{"formula": "TaIrSn", "sg": "F-43m", "xc": "r2SCAN", "r2SCAN-calculated ε_inf": 16.60}
{"formula": "Mn2CoB2", "sg": "Cmmm", "xc": "r2SCAN", "heat of formation [eV atom⁻¹]": -0.37}
{"formula": "Nd3Ni2TaO9", "sg": "P21/c", "xc": "r2SCAN+U", "remark": "without scattering by spins", "directionally averaged isotopically pure lattice thermal conductivity κ_lat at 300 K from the Boltzmann transport equation with r²SCAN+U [W/(m·K)]": 3.13}
{"formula": "manganese(II) sulfide (MnS)", "sg": "P63/mmc", "xc": "HSE06", "highest Γ-point phonon frequency without LO–TO splitting (HSE06) [cm^-1]": 297, "band strength A of the most intense infrared absorption with the HSE06 hybrid functional [km/mol per formula unit]": 637, "summed intensity of all IR-active modes per unit volume with the HSE06 hybrid functional [km/mol per Å³]": 27.18, "HSE06-calculated ratio of the strongest infrared line's strength to the summed strength of all lines [%]": 67, "HSE06 frequency of the most intense IR mode [cm^-1]": 188, "experiment": "MnS (rock salt, Fm-3m): highest zone-centre phonon = 185 cm⁻¹ (infrared reflectance)"}
{"formula": "LiSm2IrO6", "sg": "P21/c", "xc": "r2SCAN", "κ-weighted median phonon MFP (r2SCAN, BTE, 300 K) [nm]": 35.9, "Γ_4ph/Γ_total of heat-carrying phonons at 300 K (r2SCAN, BTE) [%]": 4.7}
{"formula": "CdZnS2", "sg": "R3m", "xc": "HSE06+D3", "calculated E_g [eV]": 2.52}
{"formula": "rutile (titanium dioxide)", "xc": "r2SCAN", "atomic volume [A^3/atom]": 10.4, "experiment": "volume = 10.41 Å³/atom (diffraction)"}
{"formula": "NaPd3Hg5", "sg": "Aem2", "case": "(111) surface", "xc": "r2SCAN", "surface energy per unit area [J/m²]": 0.67}